1. NbMnSe<sub>5</sub> (No. 11): r2SCAN+rVV10 (remark: the magnetic order is undecided) maximum atomic magnetic moment μ<sub>max</sub> 3.64 Bohr magnetons, magnetization 0.28 T, unsigned degree of spin polarisation at E<sub>F</sub> 61 %, E(lowest non-FM order) − E(FM) 0.0 meV per magnetic atom
2. Cu2GaAlTe4 (I-4): DFT-HSE06 calculated minimum direct energy gap 1.68 eV, D<sub>calc</sub> 5.51 g/cc, decomposition energy (negative if stable) 0 meV atom⁻¹ [lab value: Cu2GaAlTe4 (alloy, I-42d): band gap = 1.45 eV (nanostructure)]
3. BiGeTe<sub>3</sub> (No. 162), (0001) surface plane: DFT-r2SCAN surface energy 0.0 J/m^2
4. hardystonite (ZnCa<sub>2</sub>Si<sub>2</sub>O<sub>7</sub>), (111) surface plane: DFT-r2SCAN surface energy 1.1 J/m^2
5. Cs<sub>2</sub>TeO<sub>2</sub>F<sub>4</sub> (No. 139), (101) surface plane: r2SCAN+rVV10 ionisation potential from a semi-local functional 6.44 eV, EA (semi-local DFT) 2.41 eV
6. BaTaO2N (P4/mmm): DFT-HSE06 calculated minimum direct energy gap 1.55 eV
7. CuZrHfSi<sub>4</sub> (No. 63), (021) surface plane: DFT-r2SCAN work function 4.6 eV
8. VZrCrTe<sub>4</sub> (No. 8): DFT-r2SCAN D<sub>calc</sub> 6.30 g/cc, cohesive energy E<sub>c</sub> 3.97 eV per atom, D(E<sub>F</sub>) 0.25 per eV per atom
9. NbSmNaKO<sub>5</sub> (No. 129): DFT-r2SCAN D<sub>calc</sub> 4.81 g/cc, decomposition energy (negative if stable) -13 meV atom⁻¹
10. CuNi7S16 (P-1): DFT-HSE06 (remark: the magnetic order is undecided) magnetic moment 0.0 μB per atom
11. LiGaS2 (I-42d): r2SCAN+rVV10 shear modulus 24 GPa, Young's modulus 62 GPa
12. Sc<sub>15</sub>LiC<sub>8</sub> (No. 156): DFT-r2SCAN (remark: the magnetic order is undecided) maximum atomic magnetic moment μ<sub>max</sub> 0.11 Bohr magnetons, magnetization 0.01 T, unsigned degree of spin polarisation at E<sub>F</sub> 18 %
13. HfZr2N (C2221), (110) surface: DFT-r2SCAN surface energy 2.1 J/m^2
14. Al<sub>4</sub>Mg<sub>8</sub>Sr (No. 139), (111) surface plane: DFT-r2SCAN surface energy 0.8 J/m^2
15. Hg<sub>3</sub>Cu<sub>2</sub>S<sub>4</sub> (No. 15): DFT-r2SCAN magnetic moment 0.0 μB per atom
16. YCaIO<sub>6</sub> (No. 163), (0001) surface plane: DFT-r2SCAN surface energy 0.6 J/m^2